Calculated properties

Crystal  Space group  Functional  Remark  Mean atomic volume [A^3/atom]  measured
Bi<sub>2</sub>Hg  No. 164  GGA-PBEsol  doubtful: it relaxed to a cell whose proportions differ from the given one's by over 8%  30.9  -
Mg5Y  R32  PET-MAD-S 1.6 (machine-learned potential)  -  24.9  -
Co<sub>6</sub>NbTa  No. 123  GGA-PBEsol  -  11.5  -
Al<sub>4</sub>CuNiPt<sub>2</sub>  No. 47  MACE-MPA-0 (machine-learned potential)  doubtful: it relaxed to a cell whose proportions differ from the given one's by over 8%  13.6  -
NSr  No. 12  MACE-MPA-0 (machine-learned potential)  -  22.3  -
AsGa<sub>3</sub>NSb  No. 8  PET-OMAD-S (machine-learned potential)  -  19.7  -
PbSe<sub>2</sub>Sn<sub>2</sub>Te  No. 156  PET-OMat-S (machine-learned potential)  -  30.3  -
Ca<sub>2</sub>NSbZn  No. 123  GGA-PBEsol  -  19.6  -
InCrO3  Pnma  GGA-PBEsol  not the ground state  10.4  -
Ru3Ge  P63/mmc  r²SCAN  -  13.7  -
Ba<sub>3</sub>O<sub>6</sub>W  No. 12  r²SCAN  -  16.9  -
Hf3N4  R-3m  GGA-PBEsol  -  11.8  Hf3N4 (I-43d): volume = 10.75 Å³/atom (diffraction)
AlCo<sub>5</sub>MoNb  No. 38  HSE  -  11.8  -
Si4PN3  C2/m  r²SCAN  -  14.2  -
high-pressure delta-O<sub>5</sub>V<sub>2</sub>  -  r²SCAN  -  10.2  O5V2 (Pmmn): volume = 12.65 Å³/atom (diffraction)
SrLa2SnO6  R3  MACE-MPA-0 (machine-learned potential)  -  16.2  -